InTe(010) surface (space group C2/m), 8.9 Å thin film by PBEsol → surface energy σ 0.28 J/m2
alpha-cristobalite GeO2(001) surface, 5.4 Å thin film by PBE+D3 → ionization potential 7.95 eV
wurtzite CuCl (space group P63mc), (10-10) surface, 13.2 Å film by PBE → electron affinity χ 4.25 eV
CsI (space group Fm-3m) by r2SCAN (remark: doubtful: it includes the strain energy of another functional's geometry) → formation enthalpy -1.90 eV/atom; vs experiment: CsI (Pm-3m): formation enthalpy -337 kJ/mol (298 K)
ZnSnO3, (001) film, about 12 Å thick, with Se for the outermost O by PBE (remark: doubtful) → work function 4.81 eV
RuZrSr2O6 (space group I4/m) by revTPSS → net magnetic moment μ 0.20 μ_B/atom
B2PN (space group Cm) by r2SCAN → harmonic average of the effective mass of holes over crystal directions 0.488 m0, mixing energy relative to BN and BP in the P63mc structure 552.5 meV/atom
WTaSe4 (space group P-6m2), neutral Ta-site vacancy, pure-element reservoirs, 24-atom supercell by PBE+D3(BJ) → defect formation enthalpy ΔHf 3.97 eV
MnMg (space group Pm-3m), Cu at the Mn position, 1 out of 16 by PBEsol → density of states within about 0.4 eV of the Fermi energy 0.876 states/eV per atom, degree of spin polarisation around EF -3.49 %, net spin magnetic moment per cell 4.043 μB, maximum site-projected spin moment 3.464 μB
2H-MoTe2, neutral Mo-site vacancy, biaxial ε∥ = +2% on (0001), 24 atoms/cell by rev-vdW-DF2 → theoretical energy gap between occupied and unoccupied states 0.074 eV
Hg4Ca3SrBa2 (space group Pm) by MACE-MPA-0 (machine-learned potential) → average volume per atom 36.0 Å^3/atom
PdCo2Si6 (space group P-3m1), (10-10) surface, 6.5 Å film by r2SCAN → density of states within about 0.2 eV of the Fermi energy 0.433 states/eV per atom
α-Ga2O3 (space group R-3c), (0001) surface, 6.7 Å film by PBEsol → electron affinity χ 4.05 eV; vs experiment: Ga2O3 (C2/m): electron affinity 4 eV
Mo3B (space group Cmcm), C at the B position, 1 out of 6 by PBE → ΔE_sub 1.03 eV
Pb5SSe4(010) surface (space group Immm), 12.4 Å thin film by PBEsol (remark: doubtful: it includes the strain energy of another functional's geometry) → surface energy σ 0.24 J/m2
bcc Fe(001) surface (space group Im-3m), 9.9 Å thin film by PBE → net magnetic moment μ 2.52 μ_B/atom
HfVO4 (space group Pc) by PBE → Debye temperature (elastic) 504.8 K
TiSi(100) surface (space group Cmmm), 9.0 Å thin film by WC → theoretical band gap Eg 0.00 eV; vs experiment: bulk TiSi (Pnma): band gap 0 eV (metallic, no gap)
Ta4N5 (space group I4/m) by LDA → density of states within about 0.4 eV of the Fermi energy 0.200 states/eV per atom
MgSrF4(010) surface (space group Cmc21), 7.4 Å thin film by PBE → average nearest-neighbor distance 2.063 Å, separation of the film's two opposite outermost atomic planes 5.799 Å, smallest interatomic separation 1.950 Å
A-type Lu2O3(0001) surface (space group P-3m1), 11.4 Å thin film by HSE06@PBE → electron affinity χ 2.37 eV; vs experiment: Lu2O3 (Ia-3): electron affinity 2 eV
SbI3Cl8 (space group P-1), O at the Cl position (site 2 of 4), 1 out of 24 by HSE06@PBE → theoretical energy gap between occupied and unoccupied states 1.178 eV, net spin magnetic moment per cell 1 μB, maximum site-projected spin moment 0.254 μB
Al2InScO6 (space group R3) by PBE → electron effective mass 0.41 m0
Ni3Pt5CoFe3 (space group P2/m), neutral antisite Pt on the Ni sublattice (next to 1 Co, 4 Fe and 7 Pt), periodic cell with 24 atoms by PBE → average outward movement of the atoms coordinating the defect site 0.039 Å, maximum atomic displacement in the host lattice 0.070 Å
HfSSe (space group P2/m) by PBEsol → theoretical band gap Eg 0.30 eV
romarchite (SnO), 2D sheet, layer number N = 1 by rev-vdW-DF2 → average nearest-neighbor distance 2.244 Å, thickness t measured between outermost atomic centres 2.373 Å, a-axis lattice constant 3.810 Å
AlMn2B2 MAB phase, Fe at the Mn position, 1 out of 10 by PBE → ΔE_sub 0.23 eV
CdMg2O3(010) surface (space group Immm), 8.9 Å thin film by PBE → ionization potential 4.95 eV
AgScBr4 (space group P2/m), 2D sheet, layer number N = 1 by LDA → ionization potential 6.17 eV
Bi2Te3 (space group R-3m), 2D sheet, 3L by HSE06+D3(BJ) → theoretical band gap Eg 0.76 eV; vs experiment: Bi2Te3 (R-3m): band gap 0.5 eV (film, 1 layer, In situ ARPES)
PtIrGeSi (space group Pmc21), neutral N interstitial defect, pure-element reservoirs, 32-atom supercell by PET-MAD-S 1.6 (machine-learned potential) → defect formation enthalpy ΔHf 2.30 eV
Ge7Si5 (space group P3m1), neutral Ge vacancy (site 2 of 7), 48-atom cell by r2SCAN (remark: doubtful: the moment doesn't fit the electron count, so bands are partly filled on this k-mesh) → net spin magnetic moment per cell 0.667 μB, maximum site-projected spin moment 0.125 μB